Computed values

PET-OMat-S (machine-learned potential) gives tetragonal Sc₂NiAl₄Ge₂ [I4/mmm] (remark: without LO-TO splitting) a top optical phonon of 359 cm-1.
rVV10 predicts that triclinic C₄Cl₄S₃ [P1̄] has a theoretical band gap of 1.46 eV.
BEEF-vdW gives orthorhombic Y₂Sc₂BiSe₃ [Cmmm] (on the lattice of Y2Sc2BiTe3) a density of states within about 0.2 eV of the Fermi level of 0.669 states/eV per atom.
HSE12 gives trigonal SrGe₂Te₃ [P3̄m1] a volume of 30.1 Å³/atom.
PBEsol gives Ag2ZnSiO4 [Pc] (+1.6% biaxial strain in the (001) plane, other dimensions held) an energy relative to the unstrained cell of 4.129 meV/atom and a mean in-plane stress, positive in tension of 3.497 GPa.
PBEsol gives V2PdAuS4 [P312] an energy of formation of -0.80 eV/atom.
TASK predicts that wurtzite GaAs (+1.5% biaxial strain in the (11-20) plane) has a hole mass (harmonic mean over directions) of 0.167 m_e. Experimentally, unstrained GaAs (zincblende, F-43m) has a hole mass of 0.45 m_e.
r2SCAN gives tetragonal NpPd₂Si₂ [I4/mmm] a density of states within about 0.4 eV of the Fermi level of 0.791 states/eV per atom and a largest spin moment on one atom of 3.669 μB.
GFN1-xTB (tight binding) predicts that trigonal Al₈P₄As₃Sb [P3m1] has a bulk modulus of 69 GPa.
r2SCAN predicts that monoclinic Fe₁₀CoPd [C2/m] (+2% uniaxial strain along [010], other dimensions held) has a mean distance to the nearest neighbour of 2.480 Å, a shortest distance from Fe to its first shell of neighbours of 2.452 Å and a longest distance from Fe to its first shell of neighbours of 3.039 Å.
r2SCAN predicts that rhombohedral BaHgZn₂ [R3m] has a density of states within about 0.2 eV of the Fermi level of 0.702 states/eV per atom and a mean Fermi velocity of 4.528 10⁵ m/s.
rev-vdW-DF2 predicts that monoclinic Cu₂SO₄ [P2/c] has an energy of formation of -0.89 eV/atom. Measurements on Cu2SO4 (Fddd) find a formation enthalpy of -748 kJ/mol, or -1.11 eV/atom (298.15 K).
r2SCAN gives orthorhombic ZrMo₅ [Cmmm] a density of states within about 0.2 eV of the Fermi level of 0.466 states/eV per atom, a shear modulus (Hill average) of 99.82 GPa, a Young's modulus (Hill average) of 261.6 GPa, a Poisson's ratio (Hill average) of 0.311, a longitudinal speed of sound in a polycrystal of 6.149 km/s and a transverse speed of sound in a polycrystal of 3.223 km/s.
r2SCAN predicts that triclinic CsGeTaS₅ [P1̄] has a longest distance from Ta to its first shell of neighbours of 2.599 Å.
PET-OMat-S (machine-learned potential) gives TiAg [P4/mmm] a volume of 17.2 Å³/atom. Measurements on it find a volume of 17.17 Å³/atom (diffraction).
r2SCAN gives tetragonal YSe₂ [P4₂/mnm] a volume of 31.1 Å³/atom.